Calculated properties

SevenNet-l3i5 (machine-learned potential) run on Co2Al [P-3m1] finished: elastic stiffness coefficient c44 = 62.18 GPa, Poisson's ratio (Hill) = 0.363, longitudinal wave speed c_L in a polycrystal = 6.707 km s⁻¹, speed of sound (shear waves, polycrystal) = 3.106 km s⁻¹, elastic Debye temperature θ_D = 461.4 K
vdW-DF-cx run on MgGeO2 [P4/nmm] finished: volume = 15 Å³ per atom
PBEsol run on MoFePt2 [Pmmm] finished: mean density of states in a window of roughly ±0.4 eV centred on E_F = 0.859 states/eV per atom, maximum site-projected spin moment = 2.632 Bohr magnetons
RPBE run on BaSrZrSnO6 [F-43m], (001) biaxial strain, ε_∥ = +2.4%, ε_⊥ = 0 finished: theoretical E_g (direct) = 3.784 eV
PBE run on ordered Sn0.125Ge0.625Si0.25 [R3m], at 3 GPa finished: a-axis lattice constant = 4.039 Å, lattice parameter c = 39.61 Å, crystallographic density D_x = 4.790 g cm⁻³, mean NN distance = 2.434 Å, minimum first-shell coordination distance d_min of Ge = 2.448 Å, distance from Ge to its farthest first-shell neighbor = 2.635 Å
PET-MAD-S 1.6 (machine-learned potential) run on ordered Ga0.25In0.75N [Pm], +1% (001) biaxial strain finished: volume = 15 Å³ per atom
PET-MAD-S 1.6+D3(BJ) (machine-learned potential) run on Cd6S5Se [P3m1] finished: K_0 = 60 GPa
HSE06@PBE run on ordered LiTa0.5Nb0.5O3 [R3], +1.5% (0001) biaxial strain finished: theoretical bandgap energy = 5.4 eV
r2SCAN run on NbMoTiVO8 [Cm] finished: net spin moment = 0.3 μ_B/atom
HSE06@PBE run on Pb5Ge3O8 [Cm], (010) biaxial strain, ε_∥ = -3%, ε_⊥ = 0 finished: theoretical E_g (direct) = 1.689 eV
LDA run on GaAl3O6 [R3] finished: average electron effective mass = 0.40 m_e
r²SCAN+rVV10 run on Ag3Zn3Sn2 [Pm], +1% biaxial strain in the (010) plane finished: mean density of states in a window of roughly ±0.2 eV centred on E_F = 0.280 states/eV per atom
MACE-MPA-0 (machine-learned potential) run on Cs4BiVCl12 [R-3m] finished: G_Hill = 4.30 GPa, Young's modulus (Voigt–Reuss–Hill average) = 10.07 GPa, elastic stiffness coefficient c11 = 15.70 GPa, elastic stiffness coefficient c12 = 3.97 GPa, elastic stiffness coefficient c13 = 2.35 GPa, elastic stiffness coefficient c33 = 4.96 GPa
r2SCAN run on SbNbAs2Cl2 [P3m1] finished: mean density of states in a window of roughly ±0.2 eV centred on E_F = 0.651 states/eV per atom
HSE06@PBE run on rock-salt NaBr [Fm-3m] finished: theoretical E_g (direct) = 5.147 eV [measured: band gap 7.5 eV (NaCl structure, approximate value)]
PET-OMat-S (machine-learned potential) run on Ti8Al2C3N3 [P3m1] finished: K_0 = 178 GPa
r2SCAN run on CsNbSe3 [Pm-3m] finished: ΔE_f = -1.0 eV per atom
PBEsol run on Ti3Co2NiSi3 [Amm2] finished: theoretical bandgap energy = 0.0 eV
SevenNet-0 (machine-learned potential) run on ZrMoN2 [P-3m1], +1.5% (0001) biaxial strain finished: strain energy E_s = 6.556 meV atom⁻¹, half-trace of the in-plane stress tensor (compression negative) = 6.139 GPa
GFN1-xTB (tight binding) run on carbon [R-3m], (0001) biaxial strain, ε_∥ = +2%, ε_⊥ = 0 finished: strain energy E_s = 30.23 meV atom⁻¹, half-trace of the in-plane stress tensor (compression negative) = 26.77 GPa
PBEsol run on chromium disulfide [Fd-3m], +1.5% (001) biaxial strain finished: volume = 17 Å³ per atom
rev-vdW-DF2 run on 1T-NbSe2 [P-3m1], -1% biaxial strain in the (0001) plane finished: volume = 22 Å³ per atom [measured: unstrained NbSe2 (P-6m2): volume 22.24 Å³/atom (diffraction)]
PBE+D3(BJ) run on AgAlOSe [Pmm2], at 1.5 GPa finished: volume = 21 Å³ per atom
HSE06@PBE run on monoclinic hafnium(IV) oxide, +1% (001) biaxial strain finished: theoretical E_g (direct) = 5.851 eV [measured: unstrained HfO2 (monoclinic, P21/c): smallest direct gap 5.61 eV (powder, 300 K, diffuse reflectance)]